{"compound": "trigonal Ni2In3", "space_group": "P-3m1", "method": "DFT (r2SCAN)", "net magnetic moment [μB/atom]": 0.00}
{"compound": "orthorhombic ThOs2SiC", "space_group": "Cmcm", "method": "r²SCAN+rVV10", "net magnetic moment [μB/atom]": 0.00}
{"compound": "tetragonal NdNi2Si2", "space_group": "I4/mmm", "method": "DFT (r2SCAN)", "formation energy [eV/atom]": -0.82}
{"compound": "tetragonal HfZr4N5", "space_group": "I4/m", "system": "F interstitial defect (F_i)", "method": "DFT (r2SCAN)", "binding energy of one added F atom [eV]": 0.39, "volume that one added F atom takes up [Å³]": 11.3, "change of the cell's net moment with one F atom added [μB]": 0.00}
{"compound": "cubic Hf3Ta3N", "space_group": "Fd-3m", "method": "DFT (r2SCAN)", "shear modulus [GPa]": 64, "Young's modulus [GPa]": 170}
{"compound": "cubic TiS2", "space_group": "Fd-3m", "method": "DFT (r2SCAN)", "bulk modulus [GPa]": 54, "expt.": "TiS2 (P-3m1): bulk modulus = 45.9 GPa (by x-ray diffraction under pressure)"}
{"compound": "tetragonal MnBe2Si", "space_group": "I-4m2", "method": "DFT (r2SCAN)", "volume [Å³/atom]": 9.7}
{"compound": "Ba4CaTi5O15", "space_group": "P4/mmm", "method": "DFT (r2SCAN)", "volume [Å³/atom]": 12.5}
{"compound": "tetragonal TlThN", "space_group": "P4/nmm", "method": "DFT (r2SCAN)", "shear modulus [GPa]": 20, "Young's modulus [GPa]": 55}
{"compound": "Hg24Zn7PdSe32", "space_group": "C2", "method": "DFT (r2SCAN)", "net magnetic moment [μB/atom]": 0.00}
{"compound": "tetragonal Ag2HgGeS4", "space_group": "I-42m", "system": "neutral Ag vacancy (V_Ag), Ag-rich chemical potentials", "method": "DFT (r2SCAN)", "formation energy [eV]": 0.76}
{"compound": "orthorhombic Mo4N3", "space_group": "Imm2", "system": "Ne interstitial defect (Ne_i)", "method": "DFT (r2SCAN)", "change of the cell's net moment with one Ne atom added [μB]": 0.00}
{"compound": "monoclinic Cu2CdSnTe2S2", "space_group": "C2", "method": "the study of doping limits (r²SCAN+rVV10, against HSE06's band edges)", "p-type doping limit above the valence-band top [eV]": 0.10, "n-type doping limit below the conduction-band bottom [eV]": 0.31, "higher doping limit [eV]": 0.31}
{"compound": "Y2ThN", "space_group": "Immm", "method": "r²SCAN+rVV10", "remark": "the magnetic order is undecided", "largest atomic moment [μB]": 0.06, "magnetisation [T]": 0.07, "size of the spin polarisation at Fermi level [%]": 4}
{"compound": "GaSiO3", "space_group": "C2/c", "method": "r²SCAN+rVV10", "volume [Å³/atom]": 11.1}
{"compound": "rhombohedral Co15Sn(CO3)16", "space_group": "R-3", "system": "gap: HSE06, wavelength: 589, thickness: 500", "method": "r²SCAN+U with independent particles and HSE06's gap, at long wavelengths", "long-wave refractive index by independent particles": 1.83, "long-wave birefringence by independent particles": 0.221}
{"compound": "orthorhombic Ta4SiC2", "space_group": "Cmcm", "method": "DFT (r2SCAN)", "shear modulus [GPa]": 127, "Young's modulus [GPa]": 328}
{"compound": "YPt4In4", "space_group": "P63/mmc", "method": "DFT (r2SCAN)", "density [g/cm³]": 12.17, "energy above competing phases [meV/atom]": -6, "cohesive energy [eV/atom]": 4.87, "states at Fermi level [per eV per atom]": 0.37}
{"compound": "monoclinic PbZrO4", "space_group": "P2/c", "method": "DFT (r2SCAN)", "Fröhlich coupling α of the electrons": 1.54, "binding of the electrons' large polaron [meV]": 109.3, "mass of the electrons' large polaron [mₑ]": 0.758, "electronic permittivity behind the polarons": 5.41, "static permittivity behind the polarons": 22.0, "mean energy of the longitudinal polar phonons [meV]": 69}
{"compound": "Cs2SrTe2", "space_group": "P21/c", "system": "no spin", "method": "DFT (r2SCAN)", "volume [Å³/atom]": 53.3}
{"compound": "ScZr3N4", "space_group": "Cmmm", "method": "DFT (r2SCAN)", "volume [Å³/atom]": 11.9}
{"compound": "La2IrO6", "space_group": "P212121", "method": "DFT (r2SCAN)", "volume [Å³/atom]": 14.7}
{"compound": "GaN", "system": "start: r²SCAN", "method": "GW (G0W0@r²SCAN)", "calculated band gap [eV]": 3.57, "expt.": "band gap = 3.44 eV (wurtzite, 300 K)"}
{"compound": "cubic Cu3VSe4", "space_group": "P-43m", "method": "DFT (PBEsol)", "net magnetic moment [μB/atom]": 0.00}